First-principles data

| Formula | Space group | System | Functional | Remark | Maximum zone-center phonon frequency (no LO-TO splitting) [cm-1] | lab value |
|---|---|---|---|---|---|---|
| Ru7Fe | Fm-3m | - | PET-OMat-S (machine-learned potential) | without LO-TO splitting | 182 | - |
| ZrGeO4 | Cmmm | - | DFT-PBEsol | without LO-TO splitting | 781 | ZrGeO4 (I41/a): highest zone-centre phonon = 802 cm⁻¹ (powder, Raman spectroscopy) |
| NiMoB2 | Pnma | - | SevenNet-l3i5 (machine-learned potential) | doubtful: it relaxed to a cell whose proportions differ from the given one's by over 8%; without LO-TO splitting | 841 | - |
| Pt2Ni3Fe4 | Imm2 | - | EAM (force field) | without LO-TO splitting | 278 | - |
| LaCsO2 | R-3m | - | MACE-MPA-0 (machine-learned potential) | without LO-TO splitting | 386 | - |
| Al4Ga3PdCa2 | P-4m2 | - | DFT-PBEsol | without LO-TO splitting | 347 | - |
| ScRbSSe | R3m | - | DFT-PBEsol | without LO-TO splitting | 304 | - |
| LaZnGe | P63/mmc | - | SevenNet-l3i5 (machine-learned potential) | without LO-TO splitting | 209 | - |
| As3N5 | C2/c | - | DFT-PBEsol | without LO-TO splitting | 1212 | - |
| Nb3V5Pt | Imm2 | - | PET-OMat-S (machine-learned potential) | without LO-TO splitting | 283 | - |
| C14H14N4O6 | P-1 | - | rVV10 | without LO-TO splitting | 3319 | - |
| BaLiH3 | Pm-3m | - | DFT-PBEsol | without LO-TO splitting | 916 | - |
| Pd5MnSb | P4/mmm | - | DFT-PBEsol | without LO-TO splitting | 227 | - |
| Mn3Fe4 | I4/mmm | - | MEAM (force field) | without LO-TO splitting | 260 | - |
| NiBa4 | Pm-3m | - | DFT-PBEsol | without LO-TO splitting | 99 | - |
| SnCuF6 | I4/m | - | DFT-PBEsol | without LO-TO splitting | 590 | - |
| Na8SF6 | R-3 | - | PET-MAD-S 1.6+D3(BJ) (machine-learned potential) | without LO-TO splitting | 348 | - |
| Bi2Sb2STe5 | P2/m | - | PET-MAD-S 1.6+D3(BJ) (machine-learned potential) | without LO-TO splitting | 171 | - |
| Ga2Sb4P5As | P3m1 | - | PET-OMAD-S (machine-learned potential) | without LO-TO splitting | 386 | - |
| Al9Y3N2 | P-3m1 | - | SevenNet-l3i5 (machine-learned potential) | without LO-TO splitting | 557 | - |
| C28H14Cl2N4 | P-1 | - | rVV10 | without LO-TO splitting | 3124 | - |
| Zn5Ag | P-62m | - | DFT-PBEsol | without LO-TO splitting | 216 | - |
| Ga2PtMn | P4/mmm | - | DFT-PBEsol | not the ground state; without LO-TO splitting | 241 | - |
| Pb3SrPo4 | Pm-3m | - | PET-MAD-S 1.6 (machine-learned potential) | without LO-TO splitting | 122 | - |
| Pd2Ru3Sc6 | Immm | - | DFT-HSE06 | without LO-TO splitting | 291 | - |
| Al7Cu6Pd | P2/m | - | DFT-PBEsol | without LO-TO splitting | 338 | - |
| AlNiTlF6 | P312 | - | CHGNet 0.3.0 (machine-learned potential) | without LO-TO splitting | 490 | - |
| Fe2HfGe | Fm-3m | - | DFT-PBEsol | without LO-TO splitting | 277 | - |
| Ac2SiI2 | P-3m1 | - | rev-vdW-DF2 | without LO-TO splitting | 251 | - |
| C14H14B2N2O12Pt | P-1 | at 3 GPa | r2SCAN+D3(BJ) | without LO-TO splitting | 3596 | - |
| NiTiSi4 | F222 | - | DFT-HSE06 | without LO-TO splitting | 472 | - |
| BaKSb | F-43m | - | CAM-B3LYP | without LO-TO splitting | 117 | - |